Formula & Symmetry & System & Method & Result & experimental value \\
\hline
Hg₅SeTe₄ & I4/mmm, tetragonal & - & PET-OMAD-S (machine-learned potential) & elastic modulus C44 8.97 GPa; VRH Poisson's ratio 0.358; v_L (polycrystal) 2.728 km/s; transverse elastic wave velocity in the polycrystal 1.282 km/s; Debye temperature from elastic constants 144.4 K & - \\
Ca3CrN3 & P63/m & at 5 GPa & DFT-LDA & net spin moment 0.00 μ_B/atom & - \\
rutile HfO2 & P42/mnm & - & HSE06 hybrid DFT & calculated smallest valence-to-conduction band gap at the same k-point 5.482 eV & HfO2 (monoclinic, P21/c): smallest direct gap = 5.61 eV (powder, 300 K, diffuse reflectance) \\
GeSnS₃Se & P3m1, trigonal & - & r2SCAN+D3(BJ) & formation energy from the elements -0.37 eV per atom & - \\
tin silicide Sn₉Si₇ & Cmm2, orthorhombic & +0.8% equibiaxial strain in (001) & DFT (PBEsol) & unit-cell parameter a 8.608 Å; cell length b 8.610 Å; unit cell dimension c 12.04 Å; D_calc 4.709 g/cm^3; avg. NN distance r_NN 2.568 Å; min. Sn–1NN distance 2.589 Å & - \\
tantalum niobium carbide TaNbC₂ & P4/mmm, tetragonal & - & DFT (PBE) & formation energy from the elements -0.65 eV per atom & - \\
mercury zinc telluride Hg₃ZnTe₄ & P4̄m2, tetragonal & -1.2% equibiaxial strain in (001) & DFT-LDA & volume 31.6 A^3/atom & - \\
Cd₇SSe₂Te₄ & Cm, monoclinic & +1.6% equibiaxial strain in (001) & SevenNet-0 (machine-learned potential) & strain energy 1.628 meV atom⁻¹; mean in-plane stress σ_∥ (positive = tensile) 0.501 GPa & - \\
gadolinium iron oxide Gd₃FeO₆ & Cmc2₁, orthorhombic & - & PBE+U & unit-cell parameter a 9.059 Å; cell length b 11.37 Å; unit cell dimension c 5.557 Å & - \\
Li2MnV3O8 & R3m & -0.5% uniaxial strain along [0001] & DFT (PBE) & largest atomic spin magnetic moment 4.128 Bohr magnetons; strain energy 0.175 meV atom⁻¹; uniaxial stress (tension positive) -0.790 GPa & - \\
In₂GeSiO₇ & Cm, monoclinic & ε_[100] = -3%, uniaxial & HSE06@PBE & calculated VBM–CBM gap 4.27 eV & - \\
zirconium lead oxide ZrPb₂O₆ & C222, orthorhombic & - & DFT (PBE) & calculated smallest valence-to-conduction band gap at the same k-point 1.507 eV & - \\
B2 KI & - & +0.8% equibiaxial strain in (110) & rSCAN & effective mass of electrons 0.30 m_0 & unstrained KI (Fm-3m): electron mass = 0.536 m_e (polaron mass, low temperature, cyclotron resonance) \\
silver iodide Ag₂I₃ & R3̄c, rhombohedral & at p = 1.5 GPa & DFT (PBEsol) & volume 29.3 A^3/atom & - \\
cadmium gallium nitride Cd₃GaN & Pm3̄m, cubic & - & DFT (PBEsol) & D_calc 7.445 g/cm^3; avg. NN distance r_NN 2.461 Å; unit-cell parameter a 4.545 Å; avg. NN distance at the Cd site (2 neighbors) 2.273 Å & - \\
SbB₂N₃ & P6₃/mcm, hexagonal & - & r2SCAN+rVV10 & effective mass of electrons 0.28 m_0 & - \\
Ga2TeSe & R3m & +2% biaxial strain in the (0001) plane & PBE+D3(BJ) & unit-cell parameter a 4.017 Å; unit cell dimension c 23.91 Å; D_calc 5.159 g/cm^3; avg. NN distance r_NN 2.526 Å; min. Te–1NN distance 2.657 Å; maximum distance from Te to its first-shell neighbors 2.657 Å & - \\
HfWSbP & Imm2, orthorhombic & +2.4% equibiaxial strain in (001) & PET-MAD-S 1.6 (machine-learned potential) & volume 19.2 A^3/atom & - \\
Al₄Se₃S & P3m1, trigonal & in the Ga₄Se₃S lattice & DFT-LDA & effective mass of electrons 0.50 m_0 & - \\
BiSbS₄ & P6̄m2, hexagonal & - & PBE+D3(BJ) & D_calc 5.623 g/cm^3; avg. NN distance r_NN 2.753 Å; unit-cell parameter a 3.751 Å; unit cell dimension c 11.12 Å; avg. NN distance at the Sb site (6 neighbors) 2.726 Å & - \\
CsSb₂Se₄ & P1̄, triclinic & - & PBE+D3(BJ) & calculated VBM–CBM gap 0.82 eV & - \\
intermetallic RhAuPb₄ & I422, tetragonal & - & PET-OMat-S (machine-learned potential) & Hill shear modulus 15.52 GPa; VRH-averaged elastic modulus E 42.95 GPa; elastic modulus C11 81.51 GPa; elastic modulus C12 55.19 GPa; elastic modulus C13 46.93 GPa; elastic modulus C33 91.12 GPa & - \\
tungsten molybdenum oxide W₂MoO₉ & Cmmm, orthorhombic & ε_[010] = -1.2%, uniaxial & DFT (PBEsol) & strain energy 2.588 meV atom⁻¹; uniaxial stress (tension positive) -4.297 GPa & - \\
Ga₂Al₄N₃Sb₃ & P3m1, trigonal & at p = 0.5 GPa & r2SCAN+rVV10 & unit-cell parameter a 3.117 Å; unit cell dimension c 24.80 Å; D_calc 5.210 g/cm^3; avg. NN distance r_NN 2.204 Å; min. N–1NN distance 1.869 Å; maximum distance from N to its first-shell neighbors 2.080 Å & - \\